Simulation summary

Compound & Symmetry & Theory & Remark & Result & experimental value \\
\hline
cubic BaF$_{2}$ & Fm-3m & vdW-DF-cx & - & volume 19.6 Å³ per atom & volume = 19.86 Å³/atom (diffraction) \\
LiF & - & DFT (PBEsol) & - & longitudinal speed of sound 7.27 km/s; transverse speed of sound 4.41 km/s; Debye temperature 721 K & longitudinal speed of sound = 7.2 km/s (298 K), transverse speed of sound = 4.31 km/s, Debye temperature = 730 K (calorimetric, near 0 K, from T^3 law) \\
KEuGeS$_{4}$ & P2$_{1}$ & HSEsol & - & calculated least direct gap 1.01 eV & band gap = 1.71 eV \\
FeGa3 & P42/mnm & RPBE & - & lattice constant a 6.320 Å; lattice constant c 6.638 Å & a = 6.26, c = 6.58 Å (diffraction) \\
BaMnF$_{4}$ & Cmc2$_{1}$ & PBE0 & - & volume 16.2 Å³ per atom & volume = 15.93 Å³/atom (245 K, diffraction) \\
siderite (FeCO$_{3}$) & R-3c & revTPSS & - & bulk modulus 119 GPa & bulk modulus = 117 GPa \\
epsilon-FeSi & - & r2SCAN+D3 & of the electrons alone, at long wavelengths & refractive index 5.64; birefringence 0.000 & - \\
KNb$_{3}$O$_{8}$ & Cmcm & DFT (PBEsol) & the highest of several in any direction & LO phonon at Γ 982 cm⁻¹ & - \\